Calculations on cubic cesium tetrathioarsenate (Cs3AsS4) (space group I-43m) with v2-sregTM yield an electron effective mass m* of 0.57 m₀. With PET-OMat-S (machine-learned potential), we obtain for trigonal Ir7Pd2 (space group P-31m) an elastic constant C44 of 129.0 GPa, a ν_VRH of 0.283, a longitudinal wave speed cL in a polycrystal of 4.946 km/s, a shear sound speed (polycrystalline) of 2.720 km/s and an elastic Debye temperature θD of 368.8 K. Calculations on GeS (space group Pmma) with rev-vdW-DF2 yield an atomic volume of 26.6 A^3/atom. In experiments on GeS (Pnma), the volume is 20.48 Å³/atom (diffraction). Calculations on B2 NiTi (under an applied pressure of 4 GPa) with DFT-LDA yield a DOS near EF (about ±0.2 eV) of 1.377 states/eV per atom and an avg. Fermi velocity vF of 3.456 10⁵ m/s. With BEEF-vdW, we obtain for monoclinic CuAgAsO3 (space group Pc) (remark: doubtful) a harmonic average of the effective mass of holes over crystal directions of 3.175 m₀. With vdW-DF, we obtain for LaIrPd (space group Imma) (+4.5% biaxial strain in the (001) plane) a DOS near EF (about ±0.2 eV) of 0.587 states/eV per atom. With GGA-PBEsol, we obtain for orthorhombic Ga2AlN2Sb (space group Imm2) an enthalpy of formation of -0.29 eV/atom. With MACE-MPA-0 (machine-learned potential), we obtain for hexagonal TiCo7 (space group P-6m2) an enthalpy of formation of -0.09 eV/atom. Calculations on moganite (silica) (space group C2/c) ([100] axis strained by +3%, remaining dimensions unchanged) with non-SCC DFTB (tight binding) yield a strain energy of 2.289 meV per atom and a stress along the uniaxial loading direction (positive for tension) of 2.065 GPa. With HSE06+D3(BJ), we obtain for triclinic C4H5NO4Se (space group P-1) (+0.8% uniaxial strain parallel to [010]) (remark: doubtful: a label or description may not fit the structure that was computed) a strain energy of -0.050 meV per atom and a stress along the uniaxial loading direction (positive for tension) of -0.005 GPa. Calculations on Ti3MnFe2 (space group P4/mmm) with PBEsol+DMFT yield a largest persistent d-electron local moment in the paramagnet of 0.392 μ_B, a max. instantaneous d moment of 1.888 μ_B and a mass enhancement m*/m of 1.383. With PET-OMat-S (machine-learned potential), we obtain for monoclinic Ca2NiN2 (space group C2/m) an atomic volume of 15.4 A^3/atom. Experiment gives Ca2NiN2 (I4/mmm) a volume of 15.56 Å³/atom (297 K, diffraction).